Computed values

We ran DFT (r2SCAN) on a Ti dopant on an In site (site 2 of 3) in ordered In0.5Al0.5As (space group P1, #1) (on 1 of 6 sublattice sites) and found that its unit-cell parameter a is 4.127 Å, its b lattice parameter is 6.799 Å, its doped-site bond distance d_avg, averaged over the 4 nearest neighbours is 2.509 Å and its atomic volume change ΔΩ/Ω0 is -0.900 %.
When an As dopant on a Se site (site 2 of 4) in TaMo3S4Se4 (space group P3m1, #156) (with 25% arsenic) is calculated with rev-vdW-DF2 (remark: doubtful: the average over energy may be far from the value at the Fermi level itself, and can even change the other way), the density of electronic states g(E) within roughly 0.4 eV on either side of the Fermi level is 0.407 states/eV per atom.
When barium tin arsenide (Ba2SnAs2) (space group Cmc21, #36) is calculated with PET-MAD-S 1.6 (machine-learned potential), the Hill shear modulus is 18.48 GPa, the isotropic Young's modulus in the Voigt–Reuss–Hill (VRH) scheme is 47.13 GPa, the highest phonon frequency at q = 0 for the cell used in the calculation is 188.0 cm⁻¹, the Poisson's ratio (Hill) is 0.275, the vL (polycrystal) is 3.316 km s⁻¹ and the transverse sound velocity vt of the polycrystalline aggregate is 1.847 km s⁻¹.
We ran DFT-PBE on Zn2CdSSe2 (space group P1, #1) and found that its CBM effective mass is 0.11 m_0.
We ran DFT-PBEsol on ordered Zr0.5Ti0.5Ge (space group P-6m2, #187) (remark: doubtful: it includes the strain energy of another functional's geometry) and found that its formation energy is -0.67 eV/atom.
We ran DFT-PBEsol on neutral antisite Mg on the Au sublattice in CsCl-type AuMg (32 atoms per supercell) and found that its density of electronic states g(E) within roughly 0.4 eV on either side of the Fermi level is 0.287 states/eV per atom.
When a (100) slab of Si5C3Ge2 (space group C2, #5) (7.6 Å thick) is calculated with DFT-PBEsol (remark: doubtful: the gap is so narrow that the bands may be crossed or inverted), the calculated energy gap is 0.05 eV.
When BaScAlB2O7 (space group R3, #146) is calculated with DFT (r2SCAN), the CBM effective mass is 0.59 m_0.
When a neutral Si self-interstitial in hexagonal diamond Si (space group P63/mmc, #194) (relative to the pure elements, supercell of 36 atoms) is calculated with modified Tersoff (force field), the ΔEf is 2.75 eV.
When a sheet of WSSe (space group P-3m1) (2 layers) is calculated with DFT-PBEsol, the ionization energy is 4.44 eV.
When a (110) slab of Ni-Cu-Al compound NiCuAl2 (space group P4/mmm, #123) (10.4 Å thick) is calculated with DFT-PBE, the density of electronic states g(E) within roughly 0.2 eV on either side of the Fermi level is 0.357 states/eV per atom.
We ran DFT-PBEsol on a (001) slab of rocksalt GdN (14.8 Å thick) and found that its surface energy γ is 1.00 J/m^2.
We ran BLYP+D3(BJ) on the (100) surface of CdZnTe2 (space group Pmn21) (9.0 Å film) and found that its calculated min. direct gap is 1.932 eV.
When Sr2F3Cl (space group R3m, #160) is calculated with PBEsol+D3(BJ) (remark: without LO-TO splitting), the highest optical phonon frequency at Γ is 341 cm⁻¹.
When scandium aluminum oxide (ScAl3O6) (space group R3, #146) is calculated with HSE03, the calculated largest energy gap near the Fermi level is 6.921 eV and the calculated gap between the highest occupied and lowest unoccupied levels is 6.921 eV.
We ran DFT-PBEsol on a (010) slab of In2AlP2As (space group Cm, #8) (8.2 Å thick) and found that its surface energy γ is 0.69 J/m^2.
We ran r2SCANh on Cd2Mg3Hg5S8TeSe (space group Pm) (remark: doubtful: it includes the strain energy of another functional's geometry) and found that its excess enthalpy over a mechanical mixture of Pm Cd2Hg8S8TeSe and Pm Cd2Mg8S8TeSe is 12.62 meV atom⁻¹.
When a (010) slab of indium gallium aluminum arsenide (InGa2Al2As5) (space group Cm, #8) (8.2 Å thick) is calculated with DFT (r2SCAN), the ionization energy is 5.39 eV.
When a (11-20) slab of Ga2NP (space group P3m1, #156) (7.0 Å thick) is calculated with DFT (r2SCAN), the calculated energy gap is 1.47 eV.
We ran AM05 on a (001) slab of K2NiF4-type Sr2VO4 (18.8 Å thick) (remark: doubtful: it includes the strain energy of another functional's geometry) and found that its surface energy γ is 0.69 J/m^2.
We ran DFT-PBEsol on a (100) slab of BCT-ZnO (11.0 Å thick) and found that its EA is 4.76 eV. Measurements on ZnO (P63mc) find an electron affinity of 4.2 eV (approximate).
When a neutral Ti-on-Pt antisite in half-Heusler TiPtGe (space group F-43m) (48-atom cell, from the pure elements) is calculated with DFT (r2SCAN), the ΔEf is 4.28 eV.
We ran PBE+D3(BJ) on a Cd dopant on an In site (site 2 of 2) in ordered In0.25Ga0.75Se (space group P3m1, #156) (on 1 of 6 sublattice sites) and found that its calculated largest energy gap near the Fermi level is 0.344 eV and its calculated gap between the highest occupied and lowest unoccupied levels is 0.000 eV.
When a (110) slab of CsCl-type YAu (12.7 Å thick) is calculated with DFT (LDA) (remark: doubtful: it includes the strain energy of another functional's geometry), the surface energy γ is 1.17 J/m^2.
When β-Ge3N4 (space group P63/m) is calculated with DFT (r2SCAN), the unit-cell parameter a is 8.052 Å, the lattice parameter c is 3.083 Å, the crystallographic density Dx is 5.256 g cm⁻³, the average nearest-neighbour interatomic distance is 1.836 Å and the minimum nearest-neighbour distance is 1.833 Å. In experiments on it, a = 8.028, c = 3.077 Å (β). In experiments on Ge3N4 (phase not stated), the density is 5.25 g/cm³ (300 K).
When a (10-11) slab of Mn-Cu compound Mn4Cu (space group R-3m, #166) (8.5 Å thick) is calculated with DFT-PBEsol (remark: doubtful), the calculated energy gap is 0.00 eV.
When a Br dopant on a Se site (next to 1 Mg and 3 Zn) in ordered Mg0.5Zn0.5Se (space group P3m1, #156) (1-in-18 doping, with -0.8% equibiaxial strain parallel to (0001)) is calculated with DFT-PBE (remark: doubtful), the net spin magnetic moment per cell is 0.000 μ_B and the largest single-site spin moment (m_max) is 0.000 μ_B.
We ran MS2 on a film with its surfaces parallel to the (110) planes of cadmium telluride (CdTe) (thickness ≈ 14 Å, Se substituted for the outermost Te) and found that its ionization energy is 5.47 eV.
We ran SevenNet-l3i5 (machine-learned potential) on CrNb2CN2 (space group Immm, #71) and found that its compression modulus is 204 GPa.
When a (100) slab of titanium niobium oxide (TiNbO4) (space group I-4m2, #119) (5.9 Å thick) is calculated with DFT-PBEsol, the density of electronic states g(E) within roughly 0.2 eV on either side of the Fermi level is 0.372 states/eV per atom, the electron spin polarization in an energy window around EF is 28.95 % and the largest single-site spin moment (m_max) is 0.116 μ_B.
We ran DFT-PBEsol on monoclinic InGaO3 and found that its mean atomic volume is 12.4 Å3/atom. Experimentally, InGaO3 (P63/mmc) has a volume of 11.42 Å³/atom (diffraction).
When a Ga dopant on a Si site (site 4 of 5) in cobalt nickel silicide (Co4NiSi10) (space group C2/m, #12) (on 1 of 30 sublattice sites) is calculated with DFT-PBE, the density of electronic states g(E) within roughly 0.4 eV on either side of the Fermi level is 0.311 states/eV per atom.